Calculated properties

Calculations on strontium metatantalate (SrTa2O6) in C2/m, monoclinic with MS-B86bl yield an atomic volume of 15 A^3/atom. As measured, SrTa2O6 (Pnma) has a volume of 13.12 Å³/atom (diffraction).